Simulation summary

| Compound | Symmetry | System | Method | Atomic volume [Å3/atom] | lab value |
|---|---|---|---|---|---|
| tetragonal gallium selenide | I4/mcm, no. 140 | - | PBEsol | 22.2 | GaSe (P63/mmc): volume = 24.13 Å³/atom (diffraction) |
| Ti3IrSi4 | Pm | -0.8% biaxial strain in the (001) plane | r2SCAN | 14.3 | - |
| tetragonal BaCaHf2O6 | P4/mmm, no. 123 | at 10 GPa | rSCAN | 13.2 | - |
| trigonal PtIrNi2Si2 | P3m1, no. 156 | - | PBE | 13.3 | - |